Rh6TlSb4 (P-6m2, hexagonal) was studied in r²SCAN, where its energy of formation equals -0.4 eV per atom.
Within r²SCAN, Sc2Cu17 (R-3m, rhombohedral) is found to have a shear modulus of 46 GPa and a Young's modulus of 125 GPa.
AgCd3(H2PO3)8·4H2O (P1, triclinic) was studied in r²SCAN+rVV10, where its bulk modulus equals 38 GPa.
NaBa3O(21-30) surface (P63/mmc, hexagonal) was studied in r²SCAN (remark: on (21−30), N next to Ba, H to Ba and Na), where its energy of NH3's fragments side by side in r2SCAN equals -2.13 eV.
Within G0W0 with spin-orbit coupling, Ca2Bi10O17 (P1, triclinic) is found to have a calculated band gap of 3.5 eV.
Within r²SCAN+rVV10, PbCuAsO4(10-1) surface (P-1, triclinic) is found to have a surface energy of 0.5 J/m².
Within r²SCAN+rVV10, MgAuZn (Cmcm, orthorhombic) is found to have a volume of 17 Å³ per atom.
Within r²SCAN+rVV10, W2N3 (Cm) is found to have a shear modulus of 201 GPa and a Young's modulus of 490 GPa.
ordered In0.5Al0.5N (P3m1, trigonal) was studied in r²SCAN+rVV10, where its density equals 5.49 g/cm³, its energy above competing phases equals 125 meV/atom and its cohesive energy equals 4.78 eV/atom.
Ca2SnO4 (Pbca, orthorhombic) was studied in r²SCAN+U, scaled to measurement, where its energy of Mn²⁺'s emission from r2SCAN+U equals 2.09 eV.
SiSe (Cmc21, orthorhombic) was studied in r²SCAN+rVV10, where its energy of formation equals -0.3 eV per atom.
Within r²SCAN, La2Ni (C2/m, monoclinic) is found to have a volume of 28 Å³ per atom.
Mg4Zr (C2/m, monoclinic) was studied in r²SCAN, where its density equals 2.80 g/cm³, its energy above competing phases equals 7 meV/atom, its cohesive energy equals 2.51 eV/atom and its states at Fermi level equals 0.41 per eV per atom.
Within HSE06, triclinic Ag2Mo2O7 is found to have a calculated least direct gap of 2.49 eV and a calculated band gap with spin-orbit coupling of 2.37 eV. As measured, it has a smallest direct gap of 2.71 eV (diffuse reflectance) and a band gap of 2.63 eV (diffuse reflectance).
PbMg7Zn16S24 (Pm, monoclinic) was studied in a fit to the RPA's screening (on r²SCAN's bands), where its inverse range of the screening equals 1.24 Å⁻¹.
monoclinic ZnAs2 was studied in HSE06, where its calculated least direct gap equals 0.94 eV. In the lab, it shows a band gap of 1.05 eV (monoclinic, exciton optical spectroscopy).